When ordered Al0.25Ga0.75Te0.75Se0.25 (Cm) (under biaxial strain of -1% in the (001) plane) is calculated with r²SCAN+D3(BJ), the volume per atom is 28.5 Å^3/atom.

We ran DFT (PBEsol) on C2 Nb1 Zr1 (P-3m1) and found that its volume per atom is 11.8 Å^3/atom.

We ran CAM-B3LYP on Cu2 In1 O4 Sc1 (R-3m) and found that its volume per atom is 13.3 Å^3/atom.

We ran DFT (PBEsol) on Mn5CuGe2 (Amm2) (-2% uniaxial strain along [010]) and found that its volume per atom is 11.6 Å^3/atom.

We ran hybrid DFT (HSE06) on Al1 As5 B1 Ga3 (R3m) and found that its volume per atom is 21.1 Å^3/atom.

We ran r²SCAN+D3(BJ) on Zr2Sn3Se10 (C2/m) (+0.8% uniaxial strain along [010]) and found that its volume per atom is 26.3 Å^3/atom.

We ran DFT (PBEsol) on Cu1 La1 O3 (R-3c) (under biaxial strain of -0.5% in the (0001) plane) and found that its volume per atom is 11.2 Å^3/atom. In experiments on unstrained Cu1 La1 O3 (R-3c), the volume is 11.54 Å³/atom (diffraction).

When F3 K3 O3 Te1 (R3) (under biaxial strain of +3% in the (0001) plane) is calculated with DFT (r2SCAN), the volume per atom is 17.5 Å^3/atom.

We ran PET-MAD-S 1.6+D3(BJ) (machine-learned potential) on Cd1 Cs1 La1 Te3 (Cmcm) and found that its volume per atom is 39.1 Å^3/atom. When Cd1 Cs1 La1 Te3 (Cmcm) is measured, the volume is 39.28 Å³/atom (293 K, diffraction).

When KHg2F5 (Immm) is calculated with vdW-DF-cx, the volume per atom is 15.5 Å^3/atom.

When Al7 As2 P1 Sb4 (R3m) is calculated with DFT (PBEsol), the volume per atom is 26.1 Å^3/atom.

We ran r²SCAN+D3(BJ) on La2GeCl2 (R-3m) and found that its volume per atom is 30.6 Å^3/atom.

We ran HSE12s on Fe8 Si1 (I4/mmm) (NSP calculation) and found that its volume per atom is 10.4 Å^3/atom.

When ordered NbMo2.5W2.5 (P2/c) (under biaxial strain of +0.5% in the (001) plane) is calculated with DFT (r2SCAN), the volume per atom is 16.2 Å^3/atom.

When Cd3 Hg2 Te6 Zn1 (P3m1) (under biaxial strain of +2.4% in the (0001) plane) is calculated with Stillinger-Weber (force field), the volume per atom is 33.7 Å^3/atom.

When B2 Co1 Ir1 Sc1 (I-4m2) is calculated with r²SCAN+rVV10, the volume per atom is 11.2 Å^3/atom.

We ran DFT (PBEsol) on Bi1 Cu2 In3 (Fmm2) and found that its volume per atom is 20.3 Å^3/atom.

We ran EAM (force field) on Fe1 Ni1 Pd1 Pt1 (I-4m2) and found that its volume per atom is 12.9 Å^3/atom.

We ran EAM (force field) on Pd5 Ti3 (P4/mmm) (-1.2% strain applied along the [100] axis) and found that its volume per atom is 16.4 Å^3/atom.

We ran DFT (PBEsol) on MoNi9As2 (P4/mmm) and found that its volume per atom is 11.3 Å^3/atom.

When Ca2 Cu1 (Pnma) is calculated with DFT (r2SCAN), the volume per atom is 28.9 Å^3/atom.

We ran r²SCAN+rVV10 on Ga2 S5 Zn2 (P63/mmc) and found that its volume per atom is 19.3 Å^3/atom.

We ran DFT (PBEsol) on CuAgSb2O4 (P1) (remark: doubtful: it relaxed to a cell whose proportions differ from the given one's by over 8%) and found that its volume per atom is 16.4 Å^3/atom.

We ran DFT (r2SCAN) on ordered Si0.5Sn0.5 (Cm) and found that its volume per atom is 29.4 Å^3/atom.

When Sn5Pb3Si2 (Imm2) (-1.5% biaxial strain in the (010) plane) is calculated with SevenNet-0 (machine-learned potential) (remark: doubtful: it relaxed to a cell whose proportions differ from the given one's by over 8%), the volume per atom is 34.6 Å^3/atom.

When Hg2 Mg4 S1 Te5 (P3m1) (1 GPa) is calculated with PET-MAD-S 1.6 (machine-learned potential), the volume per atom is 25.4 Å^3/atom.

When Ge3 Pb1 (P-4m2) (under biaxial strain of +0.5% in the (110) plane) is calculated with PET-OMat-S (machine-learned potential), the volume per atom is 28.7 Å^3/atom.

We ran DFT (PBEsol) on Bi2 Cs2 Cu1 K1 Rb2 (R-3m) and found that its volume per atom is 41.5 Å^3/atom.

We ran PET-OMat-S (machine-learned potential) on Co1 F4 Ge1 (C2/c) and found that its volume per atom is 13.3 Å^3/atom.

When Cs1 Na2 O4 P1 (I-42m) is calculated with hybrid DFT (HSE06), the volume per atom is 15.8 Å^3/atom.

When Al1 Ti6 W5 (Immm) (-1.5% strain applied along the [100] axis) is calculated with DFT (PBEsol), the volume per atom is 15.5 Å^3/atom.

We ran DFT (r2SCAN) on Cu1 Li8 (I4/mmm) (remark: doubtful) and found that its volume per atom is 17.7 Å^3/atom.